Crystal, Symmetry, Case, Functional, Remark, Result, expt.
Mg6Zn2N, Fm-3m, -, HISS, -, density of states within about 0.2 eV of the Fermi level 0.281 states/eV per atom, -
TiWAl, Fmm2, -, PBEsol, -, bulk modulus 168 GPa, -
Sn5Ge2Si3, Imm2, -2.4% biaxial strain in the (100) plane, GFN1-xTB (tight binding), -, "energy relative to the unstrained cell 5.935 meV/atom; mean in-plane stress, positive in tension -1.391 GPa", -
orthorhombic-II hafnium oxide, -, -, HSE06, without LO-TO splitting, top optical phonon 713 cm-1, "HfO2 (monoclinic, P21/c): highest zone-centre phonon 774 cm⁻¹ (highest Raman-active mode, Raman spectroscopy)"
MoCo6Ga, P4/mmm, -, PBEsol, -, elastic Debye temperature 560.6 K, -
Sc4Au6LiCu, I4mm, -, PBEsol, -, lowest optical phonon at the zone centre (negative if imaginary) 38.41 cm⁻¹, -
Sr4Rh4PbSi3, I4mm, -, r²SCAN, -, energy of formation -0.73 eV/atom, -
YAgS2, Pmm2, on the lattice of YAgSe2, r²SCAN, -, mean distance to the nearest neighbour 2.674 Å; mean distance from the S site to its first shell of neighbours 2.810 Å, -
CSe, Pnma, at 1 GPa, HSE06+D3, -, volume 26.7 Å³/atom, -
GaAl3P3Sb, Cm, -, r²SCAN, -, calculated band gap 0.66 eV, -
TaMo2Si2C5, P3m1, -, MACE-MPA-0 (machine-learned potential), -, energy of formation 0.09 eV/atom, -
Lu2C3N6, R32, +0.75% biaxial strain in the (10-10) plane, r²SCAN, -, volume 15.2 Å³/atom, "unstrained Lu2C3N6 (R32): volume 15.16 Å³/atom (293 K, diffraction)"
ordered Pt2Ge0.5Si0.5, P4mm, -, HSE06, without LO-TO splitting, top optical phonon 463 cm-1, -
K3Tl2InI6, Cm, -, BEEF-vdW, -, hole mass (harmonic mean over directions) 1.593 m_e; energy of mixing from KTlI2 and KInI2 in the R3m structure 0.033 meV/atom, -
sodium tetraselenophosphate, Pmn2_1, -, HSEsol, -, calculated smallest direct gap 2.877 eV, -
RbHgInBr6, P312, -, PBEsol, -, calculated smallest direct gap 2.204 eV, -